DFT results

According to HSE, Ra2MoO5 (P1) has a volume of 21 Å³/atom.
According to r²SCAN, cubic LiWRu<sub>2</sub> (Fm-3m) has a volume of 14 Å³/atom.
According to r²SCAN, orthorhombic CaPt<sub>4</sub>Si<sub>2</sub> (Pnma) has a volume of 16 Å³/atom.
According to r²SCAN, tetragonal Ho<sub>5</sub>Tl<sub>2</sub>Ga (I4/mcm) has a volume of 27 Å³/atom.
At the r2SCAN+U level, BiIn11W12O48 (Cmmm) shows a volume of 12 Å³/atom.
At the r2SCAN+U level, spinel Cu<sub>2</sub>GeO<sub>4</sub> (I4<sub>1</sub>/amd) shows a volume of 11 Å³/atom.
According to r2SCAN+rVV10, triclinic Ag<sub>16</sub>In<sub>15</sub>RuTe<sub>24</sub>Se<sub>8</sub> (P1) has a volume of 32 Å³/atom.
According to r²SCAN, Rh6CdSi3As (P-6m2) has a volume of 14 Å³/atom.
According to r²SCAN, orthorhombic Pd<sub>2</sub>Se<sub>3</sub> (Pmmn) has a volume of 25 Å³/atom.
According to r²SCAN, hexagonal YPdTl (P-62m) has a volume of 22 Å³/atom. In experiments on it, the volume is 21.67 Å³/atom (diffraction).
According to r²SCAN, tetragonal MgGa<sub>2</sub>SiN<sub>4</sub> (I-42m) has a volume of 11 Å³/atom.
According to r²SCAN, cubic HfZn<sub>3</sub> (Pm-3m) has a volume of 16 Å³/atom.
At the PBE0 level, tetragonal LiY(SeO<sub>4</sub>)<sub>2</sub> (I-4) shows a volume of 12 Å³/atom.
According to HSE, triclinic Bi<sub>4</sub>Cu<sub>4</sub>W<sub>7</sub>TeO<sub>32</sub> (P1) has a volume of 14 Å³/atom.
According to r2SCAN+rVV10, Tl2ThSe3 (P21/m) has a volume of 32 Å³/atom.
At the r²SCAN level, hexagonal Co<sub>3</sub>Si (P6<sub>3</sub>/mmc) (NM calculation) shows a volume of 10 Å³/atom.
At the GGA-PBEsol level, TiS (P63/mmc) shows a volume of 14 Å³/atom. In experiments on it, the volume is 15.18 Å³/atom (diffraction).
At the r2SCAN+rVV10 level, orthorhombic BaCuGa<sub>2</sub> (Cmcm) shows a volume of 22 Å³/atom.
According to r2SCAN+rVV10, CuInGeSe4 (I-4) has a volume of 25 Å³/atom.
At the r²SCAN level, orthorhombic Ho<sub>3</sub>GaO<sub>6</sub> (Cmc2<sub>1</sub>) shows a volume of 13 Å³/atom. In the lab, it shows a volume of 13.25 Å³/atom (diffraction).
According to r²SCAN, orthorhombic CuAsSe (Pnma) has a volume of 21 Å³/atom. Measurements on CuAsSe (Pbcn) find a volume of 21.29 Å³/atom (diffraction).
At the r2SCAN+D4 level, monoclinic ZrS<sub>3</sub> (zirconium trisulphide) (P2<sub>1</sub>/m) shows a volume of 21 Å³/atom.
According to r2SCAN+rVV10, Zr6Co23 (Fm-3m) has a volume of 13 Å³/atom. As measured, it has a volume of 13.17 Å³/atom (diffraction).
According to r²SCAN, hexagonal Ti<sub>4</sub>AlC<sub>3</sub> (P6<sub>3</sub>/mmc) has a volume of 12 Å³/atom.
According to r²SCAN, monoclinic BaCa<sub>3</sub>Pb<sub>2</sub>O<sub>8</sub> (Pm) has a volume of 15 Å³/atom.
According to r²SCAN, rhombohedral Ba<sub>24</sub>Bi<sub>15</sub>TaO<sub>64</sub> (R3m) has a volume of 19 Å³/atom.
At the HSE level, AlGeO3 (P-31m) shows a volume of 12 Å³/atom.
According to HSE, rhombohedral Sc<sub>3</sub>GaO<sub>6</sub> (R-3) has a volume of 11 Å³/atom.
At the r2SCAN+rVV10 level, orthorhombic CaGeO<sub>3</sub> (calcium metagermanate) (Cmcm) shows a volume of 10 Å³/atom. In experiments on CaGeO3 (Pnma), the volume is 10.32 Å³/atom (diffraction).
According to r2SCAN+rVV10, orthorhombic Th<sub>2</sub>S<sub>3</sub> (dithorium trisulfide) (Pnma) has a volume of 23 Å³/atom. As measured, it has a volume of 23.61 Å³/atom (diffraction).
According to HSE, monoclinic TlHPO<sub>3</sub> (P2<sub>1</sub>/c) has a volume of 16 Å³/atom.
According to r2SCAN+U, tetragonal Ba<sub>16</sub>Sc<sub>7</sub>ZrMo<sub>8</sub>O<sub>48</sub> (I4/mmm) has a volume of 14 Å³/atom.